First-principles data

- AgAlS2 in P3m1: r²SCAN volume 18 Å³ per atom [measured: volume = 18.14 Å³/atom (diffraction)]
- Ba4Ca2SnGeTe8 in C2/m: MACE-MPA-0 (machine-learned potential) volume 38 Å³ per atom
- CoNi2 in I4_1/amd: PBEsol volume 10 Å³ per atom
- C14 TaV2: MACE-MPA-0 (machine-learned potential) volume 15 Å³ per atom [measured: TaV2 (Fd-3m): volume = 15.29 Å³/atom (diffraction)]
- IrIn2O6 in Pnnm: r²SCAN volume 13 Å³ per atom
- VCoSi in F-43m: SevenNet-l3i5 (machine-learned potential) volume 13 Å³ per atom [measured: VCoSi (Pnma): volume = 12.23 Å³/atom (293 K, diffraction)]
- Rh5Cu in P4/mmm: r²SCAN volume 13 Å³ per atom
- yttrium phosphate (YPO4) in P6_222: PBEsol volume 20 Å³ per atom [measured: YPO4 (I41/amd): volume = 11.94 Å³/atom (diffraction)]
- Al8Sb3P5 in C2: PBEsol volume 25 Å³ per atom
- Li2IrSi3 in P6_3/mmc: PBEsol volume 14 Å³ per atom
- In3Al2PAs4 in Imm2: r2SCAN+D3(BJ) volume 25 Å³ per atom
- TiInSn in P21/m: PET-OMat-S (machine-learned potential) volume 21 Å³ per atom